Simulation summary

## Cr1 N4 Zr3 (No. 12), at 10 GPa
DFT-PBEsol results
electronic density of states near the Fermi level (within about 0.4 eV): 0.368 states/eV per atom

## vacancy-ordered double perovskite Cs$_{2}$SnCl$_{6}$, +0.8% uniaxial strain along [001]
r2SCAN+D3(BJ) results
average volume per atom: 30.6 Å^3/atom
observed: unstrained Cs2SnCl6 (Fm-3m): volume = 30.97 Å³/atom (diffraction)

## Ga1 N4 Sc3 (No. 166)
WC results
theoretical VBM–CBM gap: 0.45 eV

## In1 Sb1 Te3, nanosheet
BLYP results
remark: doubtful
ionization potential: 4.86 eV

## Ag1 Au1 Zn2 (No. 225)
PET-MAD-S 1.6 (machine-learned potential) results
average volume per atom: 15.6 Å^3/atom
observed: volume = 15.60 Å³/atom (diffraction)

## rutile MgF2 (P42/mnm), -1.5% uniaxial strain along [100]
DFT-PBEsol results
average volume per atom: 10.8 Å^3/atom
observed: unstrained MgF2 (P42/mnm): volume = 10.87 Å³/atom (diffraction)

## Cs1 Ga1 O6 Re2 (No. 123), -3% biaxial strain in the (001) plane
PET-OMat-S (machine-learned potential) results
average volume per atom: 13.1 Å^3/atom

## Li6TaNbO16 (C2)
DFT-PBE results
heat of formation: -1.42 eV atom⁻¹

## O6 Pb2 Sn1 Ti1 (No. 14), +3% biaxial strain in the (001) plane
HSE03 results
theoretical min. direct gap: 2.519 eV

## Hf1 Mo1 N2 (No. 187)
DFT (LDA) results
electronic density of states near the Fermi level (within about 0.2 eV): 0.609 states/eV per atom
average v$_{F}$: 3.011 10⁵ m/s

## ZrO2 (P42/nmc), -2.4% biaxial strain in the (001) plane
DFT-PBEsol results
unit cell dimension a: 3.501 Å
unit-cell parameter c: 5.237 Å
mass per unit volume: 6.376 g/cm3
mean nearest-neighbour (NN) spacing: 2.054 Å
minimum first-shell distance around O: 2.054 Å
largest O–ligand distance in the first coordination shell: 2.054 Å
observed: unstrained ZrO2 (P42/nmc): a = 3.596, c = 5.177 Å (diffraction); unstrained ZrO2 (tetragonal, P42/nmc): density = 6.1 g/cm³ (high-temperature form)

## C1 Ge1 Si2 (No. 187), at 1 GPa
rVV10 results
unit cell dimension a: 3.638 Å
unit-cell parameter c: 7.324 Å
mass per unit volume: 2.785 g/cm3
mean nearest-neighbour (NN) spacing: 2.101 Å
minimum first-shell distance around Ge: 2.101 Å
largest Ge–ligand distance in the first coordination shell: 2.101 Å

## F4 K1 Mn1 Na1 (No. 107)
DFT-PBEsol results
heat of formation: -2.50 eV atom⁻¹

## As1 Ga3 P1 Sb1 (No. 156)
DFT-PBE results
mass per unit volume: 4.872 g/cm3
mean nearest-neighbour (NN) spacing: 2.474 Å
unit cell dimension a: 4.123 Å
unit-cell parameter c: 10.12 Å
⟨d$_{NN}$⟩ (Ga site, 4-fold coordination): 2.529 Å

## ScBi2RuO6 (R3)
SCAN results
electronic density of states near the Fermi level (within about 0.2 eV): 0.399 states/eV per atom
spin polarisation near the Fermi level: -99.98 %
maximum site-projected spin moment: 0.776 μB

## Al2 Pd3 Ti1 (No. 164)
PET-OMat-S (machine-learned potential) results
average volume per atom: 15.1 Å^3/atom